Calculated properties

Within DFT-PBEsol, Si2N2O (Cmc21) (-1.5% uniaxial strain along [001]) is found to have a calculated smallest direct gap of 5.026 eV.
La1 Li1 S2 (R3m) was studied in DFT-HSE06, where its calculated smallest direct gap equals 3.275 eV.
Sb3GaS3Se3 (R3) was studied in HLE16, where its calculated smallest direct gap equals 1.395 eV.
Within DFT-HSE06, Ga1 N6 Sc2 Y3 (P3m1) is found to have a calculated smallest direct gap of 1.926 eV.
CaWO4 (I41/a) was studied in DFT-r2SCAN, where its calculated smallest direct gap equals 4.603 eV.
Within DFT-HSE06, Ba3 Lu4 O9 (R32) (+1% biaxial strain in the (0001) plane) is found to have a calculated smallest direct gap of 4.631 eV. In the lab, unstrained Ba3 Lu4 O9 (R3) shows a band gap of 5.64 eV (powder, diffuse reflectance).
GaAl3As2Sb2 (P3m1) was studied in DFT-HSE06, where its calculated smallest direct gap equals 0.424 eV and its hole mass (harmonic mean over directions) equals 0.203 m_e.
Within DFT-HSE06, lutetium sesquisulfide (R3̄) is found to have a calculated smallest direct gap of 3.727 eV.
zinc blende indium monoantimonide (F4̄3m) (+3.6% uniaxial strain along [110]) was studied in HISS+SOC, where its calculated smallest direct gap equals 0.284 eV, its energy relative to the unstrained cell equals 10.57 meV/atom and its uniaxial stress, positive in tension equals 2.685 GPa. In experiments on unstrained InSb (zincblende, F-43m), the band gap is 0.18 eV (298 K).
Within DFT-HSE06, As2 B4 P1 Sb1 (R3m) (+0.5% biaxial strain in the (11-20) plane) is found to have a calculated smallest direct gap of 2.435 eV, an energy relative to the unstrained cell of 0.787 meV/atom and a mean in-plane stress, positive in tension of 1.771 GPa.
K1 Li1 S1 (P6̄m2) was studied in WC, where its calculated smallest direct gap equals 2.728 eV.
ordered In₀.₆Ga₀.₄P₀.₄Sb₀.₆ (C2) was studied in GW (G₀W₀@HSE06), where its calculated smallest direct gap equals 0.964 eV.
Within HSEsol, HfTiSe4 (P2/m) is found to have a calculated smallest direct gap of 0.558 eV.
Within HISS, Al8 Ca1 Cd1 O14 (C2) is found to have a calculated smallest direct gap of 6.197 eV.
Within r2SCAN+D4, Li2 S5 Sr2 Th1 (C2/m) is found to have a calculated smallest direct gap of 2.213 eV.
Within DFT (LDA), zirconium triselenide (P2₁/m) is found to have a calculated smallest direct gap of 0.508 eV.
Cu6 S4 Se4 Sn1 W1 (Imm2) was studied in PBEsol+SOC, where its calculated smallest direct gap equals 0.263 eV.
dialuminum tritelluride (Imm2) was studied in GLLB-SC, where its calculated smallest direct gap equals 2.225 eV. As measured, Al2Te3 (hexagonal, P63mc) has a band gap of 2.3 eV.
S2 Sb2 Se1 (R3̄m) (at 1 GPa) was studied in r2SCAN+D3(BJ), where its calculated smallest direct gap equals 0.530 eV. In the lab, S2 Sb2 Se1 (alloy, Pnma) shows a band gap of 1.42 eV (film, optical transmission).
Ag1 O1 Te1 (P1) (-3% biaxial strain in the (001) plane, other dimensions held) was studied in r2SCAN-L, where its calculated smallest direct gap equals 1.276 eV.
ordered Ga₀.₅Al₀.₅As (P3m1) (+0.5% biaxial strain in the (0001) plane) was studied in DFT (LDA), where its calculated smallest direct gap equals 0.653 eV.
Within DFT-HSE06, alpha-PbO2-type SnO2 (Pbcn) is found to have a calculated smallest direct gap of 3.158 eV. Measurements on SnO2 (Pbcn) find a band gap of 3.74 eV (film, optical transmission).
Within RS-DDH+SOC, Ag3 Na1 S4 Zr1 (P4̄3m) is found to have a calculated smallest direct gap of 3.313 eV.
Within DFT-HSE06, Ba1 Cu1 S3 Y1 (Cmcm) (+2.25% shear strain between [001] and [010]) is found to have a calculated smallest direct gap of 2.402 eV, an energy relative to the unstrained cell of 0.344 meV/atom and a shear stress of 0.219 GPa.
InAl4P4As (R3m) (-1% uniaxial strain along [1-100]) was studied in DD-RSH-CAM+SOC, where its calculated smallest direct gap equals 2.821 eV.
dimagnesium silicide (Fm3̄m) (+2% biaxial strain in the (111) plane, other dimensions held) was studied in sX-LDA, where its calculated smallest direct gap equals 1.667 eV. In the lab, unstrained Mg2Si (Fm-3m) shows a smallest direct gap of 2.17 eV.
As3 Ga6 P1 Sb2 (P4̄m2) was studied in DFT-HSE06, where its calculated smallest direct gap equals 0.905 eV.
Within DD-r2SCANH, ordered Cs₂Se₀.₅Te₀.₅ (R3̄m) is found to have a calculated smallest direct gap of 3.693 eV.
Within DFT-HSE06, Pb1 S1 Se1 Sn1 (R3m) (at 0.5 GPa) is found to have a calculated smallest direct gap of 0.313 eV.
MgZn3Te4 (P-43m) (-3% biaxial strain in the (110) plane) was studied in DD-RSH-CAM, where its calculated smallest direct gap equals 2.623 eV. In the lab, unstrained MgZn3Te4 (alloy, F-43m) shows a band gap of 2.4 eV (UV-vis-NIR transmittance).
Be1 Mg2 Te5 Zn2 (R3m) was studied in DSH, where its calculated smallest direct gap equals 3.166 eV.
Within DD-r2SCANH, Al1 F1 O4 Sr3 (I4/mcm) is found to have a calculated smallest direct gap of 8.066 eV.